HSE06 hybrid DFT run on Tl1 Zr2 (space group I4/mmm, #139) finished: cell volume per atom = 23 A^3/atom
vdW-DF-cx run on LaYV2O8 (space group I-4m2), at 12 GPa finished: cell volume per atom = 13 A^3/atom
GGA-PBEsol run on F6 Pb1 Zn1 (space group R-3, #148) finished: cell volume per atom = 14 A^3/atom; vs experiment: volume 13.86 Å³/atom (diffraction)
GGA-PBEsol run on Ga2 N1 Sb1 (space group Cm, #8) finished: cell volume per atom = 19 A^3/atom